compound & symmetry & case & experiment & theory & remark & result \\
\hline
2H-WS2 & P63/mmc & - & highest zone-centre phonon 438 cm⁻¹ (at 300 K, by infrared reflectance, on a pressed pellet) & GFN1-xTB (tight binding) & without LO-TO splitting & highest optical phonon frequency at Γ 450 1/cm \\
FeMnNiPt & P4/mmm & - & - & DFT-PBEsol & - & ΔH$_f$ -0.06 eV/atom \\
metallic lead (Pb) & Fd$\bar{3}$m & under 1.5 GPa pressure & - & DFT (LDA) & - & electronic density of states near the Fermi level (within about 0.2 eV) 0.229 states/eV per atom; average electron speed at the Fermi level 9.328 10⁵ m/s \\
ordered Zr$_{0.5}$Hf$_{0.5}$O$_2$ & P2$_1$/m & under 6 GPa pressure & - & DFT-r2SCAN & - & lattice parameter a 6.238 Å; cell length b 3.557 Å; cell length c 6.238 Å; ρ 8.550 g/cc; mean NN distance 2.059 Å \\
GeSb$_2$SeTe$_3$ & Cm & (010) biaxial strain, ε = -1% & - & rev-vdW-DF2 & doubtful: the gap is so narrow that the bands may be crossed or inverted & calculated VBM–CBM gap 0.11 eV \\
SnTiO4 & I41md & - & - & DFT-PBE & - & softest optical mode frequency at q = 0 (negative if unstable) 34.04 1/cm \\
L12 Pt$_3$Y & Pm$\bar{3}$m & - & volume 16.84 Å³/atom (diffraction) & MACE-MPA-0 (machine-learned potential) & - & atomic volume 17.8 Å³ per atom \\
SnAl$_2$SrO$_6$ & R32 & - & - & DFT-PBE & - & ΔH$_f$ -2.43 eV/atom \\